Simulation summary

* Br$_3$Cl (P$\bar{1}$, No. 2): HSE06 calculated smallest direct gap 2.93 eV
* Ba2YTaO6 (I4/m): HSE06 calculated smallest direct gap 5.08 eV, bandgap calculated with spin–orbit coupling (SOC) 5.02 eV; vs observed: Ba2YTaO6 (Fm-3m): band gap = 4.6 eV (powder, diffuse reflectance)